First-principles data

crystal & symmetry & case & lab value & functional & result \\
\hline
Ga$_3$NPAs & P3m1 & (11-20)-plane biaxial strain: +2.4% & - & DFT-PBEsol & density of states within about 0.2 eV of the Fermi energy 0.089 states/eV per atom; strain energy 10.55 meV/atom; mean in-plane normal stress in the tension-positive convention 3.739 GPa \\
C40 moly disilicide & - & - & MoSi2 (I4/mmm): volume = 13.42 Å³/atom (diffraction) & DFT-PBE & cell volume per atom 13.5 A^3/atom \\
Al$_2$InGaS$_6$ & R3 & - & - & MACE-MPA-0 (machine-learned potential) & elastic stiffness c44 26.30 GPa; Voigt-Reuss-Hill Poisson ratio ν$_{VRH}$ 0.328; polycrystalline P-wave velocity 5.894 km s⁻¹; transverse wave speed c$_T$ in a polycrystalline solid 2.982 km s⁻¹; elastic Debye temperature θ$_D$ 373.1 K \\
Pb2HfZrO6 & I4/m & - & - & DFT-PBEsol & orientationally averaged effective hole mass (harmonic average) 0.737 mₑ \\